Computed values

monoclinic K2SnBr6 by vdW-DF-C09 → theoretical minimum direct band gap 1.709 eV
HfPtS4 (P2/m), +1.2% biaxial strain in the (100) plane by GW (G0W0@LDA) (remark: doubtful: the step to a band edge, which was taken from another method's bands, may not hold here) → theoretical minimum direct band gap 1.591 eV
ZrSiO4 (P321) by DFT (LDA) → theoretical minimum direct band gap 4.501 eV
Ge2SiN4 (P2_1/m) by PBE+D3(BJ) → theoretical minimum direct band gap 3.241 eV
NaBiO2 (C2/c), +1.5% uniaxial strain along [001] by DFT-PBE → theoretical minimum direct band gap 1.127 eV
Li2BiAsF12 (P-1), +1.6% biaxial strain in the (001) plane, other dimensions held by DFT-PBE → theoretical minimum direct band gap 2.758 eV
Y4Sb2Se3 (P-43m) by r2SCANh → theoretical minimum direct band gap 0.586 eV
AlB5N6 (Amm2) by r2SCAN+D3(BJ) → theoretical minimum direct band gap 3.429 eV
LaBiAl2O6 (R32) by HSE06@PBE → theoretical minimum direct band gap 3.923 eV
MgGeO2 (P3m1) by DFT-PBE → theoretical minimum direct band gap 1.753 eV
GaAl2As3 (P3m1) by DFT-HSE06 → theoretical minimum direct band gap 1.989 eV
ScGa2AlO6 (R3) by GW (G0W0@PBEsol) → theoretical minimum direct band gap 5.738 eV
ordered Sn0.5Ge0.25Si0.25O2 (Pmmm), -1.6% uniaxial strain along [100] by HSE06@PBE → theoretical minimum direct band gap 2.852 eV
YScAl2N4 (P2/m), -0.5% biaxial strain in the (001) plane by HSEsol → theoretical minimum direct band gap 1.645 eV
Al5InAs6 (Cm) by HSE06@PBE → theoretical minimum direct band gap 2.276 eV
BiInSTe2, sheet by PW91 → theoretical minimum direct band gap 0.753 eV
ordered K0.5Na0.5LiSe (P4mm), +2% biaxial strain in the (001) plane by SCAN → theoretical minimum direct band gap 2.735 eV
SiO2 (P6222) by r2SCAN+D3(BJ) → theoretical minimum direct band gap 6.466 eV; vs experiment: SiO2 (P42/mnm): optical gap 8.75 eV (single crystal, 290 K, optical absorption threshold)
willemite-II Si3N4 by DFT-PBEsol → theoretical minimum direct band gap 4.048 eV; vs experiment: Si3N4 (c (cubic), Fd-3m): band gap 4.8 eV
ordered CdS0.8Se0.2 (Cm) by r2SCAN+D3(BJ) → theoretical minimum direct band gap 1.415 eV
Cd4Hg2SeSTe4 (C2) by revTPSS → theoretical minimum direct band gap 0.238 eV
ordered In0.75Al0.25P (Pmm2) by DFT-HSE06 → theoretical minimum direct band gap 1.634 eV; vs experiment: In0.75Al0.25P (alloy, P63mc): band gap 2.05 eV (nanostructure, 300 K, cathodoluminescence)
GeZn2O3 (Cm) by HSE06@PBE → theoretical minimum direct band gap 2.702 eV
CaZrAg2Pb2 (P-62m), at 2 GPa by DFT-HSE06 → theoretical minimum direct band gap 0.274 eV
TiSiO4 (P-6m2) by DFT-PBE → theoretical minimum direct band gap 3.766 eV
ordered Si0.25Ge0.75O2 (Immm), at 6 GPa by HSE06@PBE → theoretical minimum direct band gap 4.511 eV
YSc2AlN4 (Cm) by PBE0 → theoretical minimum direct band gap 3.141 eV
cryolite-type Na3InF6 by DFT-r2SCAN → theoretical minimum direct band gap 6.208 eV
SeI2 (P4_2/mnm) by r2SCAN+D3(BJ) → theoretical minimum direct band gap 1.163 eV
ordered AlP0.25Sb0.5As0.25 (Pm) by DFT-PBE → theoretical minimum direct band gap 0.819 eV
β-AgBiSe2, +1.5% uniaxial strain along [0001] by DFT (LDA) (remark: doubtful: the gap is so narrow that the bands may be crossed or inverted) → theoretical minimum direct band gap 0.796 eV
GeSi2O6 (C222) by PBE0@PBE → theoretical minimum direct band gap 7.016 eV